{"compound": "orthorhombic Ru6Co6CuNi3", "space_group": "No. 42", "method": "r2SCAN meta-GGA", "remark": "doubtful", "volume [A^3/atom]": 12.0}
{"compound": "rhombohedral Zn3Ga5", "space_group": "No. 166", "method": "DFT-LDA", "volume [A^3/atom]": 16.1}
{"compound": "tetragonal ordered Mg0.5Zn0.5Sc", "space_group": "No. 123", "method": "DFT (PBEsol)", "volume [A^3/atom]": 20.4}
{"compound": "tetragonal TiAu2", "space_group": "No. 129", "method": "DFT (PBEsol)", "volume [A^3/atom]": 16.6, "expt.": "TiAu2 (I4/mmm): volume = 16.74 Å³/atom (diffraction)"}